{"formula": "B20 FeGe", "sg": "P213", "xc": "OFR2", "ρ [g/cm3]": 8.73, "N(EF) [per eV per atom]": 0.73}
{"formula": "tetragonal VMn₄N₅", "sg": "I4/mmm", "xc": "r²SCAN", "shear elastic modulus [GPa]": 128, "Young's modulus [GPa]": 324}
{"formula": "Ta5Nb3C4", "sg": "P3m1", "xc": "r²SCAN", "ρ [g/cm3]": 12.24, "formation energy with respect to competing phases [meV/atom]": 2, "cohesive energy (E_coh) [eV/atom]": 8.12, "N(EF) [per eV per atom]": 0.22}
{"formula": "Cu3Cd2Ge", "sg": "P4132", "xc": "r²SCAN", "ρ [g/cm3]": 8.93, "formation energy with respect to competing phases [meV/atom]": 22, "cohesive energy (E_coh) [eV/atom]": 2.94, "N(EF) [per eV per atom]": 0.23}
{"formula": "2H-VTe₂", "xc": "r²SCAN+rVV10", "cell volume per atom [Å3/atom]": 26.2, "experiment": "VTe2 (C2/m): volume 24.47 Å³/atom (diffraction)"}
{"formula": "cubic CdCa₃S₄", "sg": "Pm-3m", "xc": "r²SCAN", "ρ [g/cm3]": 3.34, "formation energy with respect to competing phases [meV/atom]": 38, "cohesive energy (E_coh) [eV/atom]": 4.40}
{"formula": "CaC2S2O6F6", "sg": "R-3", "case": "(0001) surface", "xc": "r²SCAN+rVV10", "ionisation energy [eV]": 8.26}
{"formula": "monoclinic Mo₄ZrHf₁₂Sc₇N₂₄(021) surface", "sg": "C2", "xc": "r²SCAN", "surface energy σ [J/m2]": 2.08}
{"formula": "hexagonal Zr₂₁Rb₂O₆N₁₈", "sg": "P-62m", "xc": "r²SCAN", "E_form [eV/atom]": -2.19}
{"formula": "orthorhombic VNbO₅", "sg": "Pnma", "xc": "r²SCAN+rVV10", "bulk modulus [GPa]": 109}
{"formula": "trigonal Ta₂Zr₃C₂N₂", "sg": "P-3m1", "xc": "r²SCAN", "total magnetic moment per atom [Bohr magnetons per atom]": 0.00}
{"formula": "WGeSi", "sg": "P4/nmm", "xc": "r²SCAN", "cell volume per atom [Å3/atom]": 15.0}
{"formula": "ZnHfTa2O8", "sg": "P2", "xc": "HSE06", "E_form [eV/atom]": -2.89}
{"formula": "Rh2Ge3Te3", "sg": "R-3", "xc": "r²SCAN+rVV10, without spin-orbit coupling, averaged at 300 K, over all directions", "avg. mh* [m0]": 0.19}
{"formula": "tetragonal Hf₁₈Si₁₉", "sg": "P-4m2", "xc": "r²SCAN", "E_form [eV/atom]": -0.79}
{"formula": "orthorhombic VHgAgO₄", "sg": "Pnma", "xc": "r²SCAN", "calculated direct band gap [eV]": 0.94}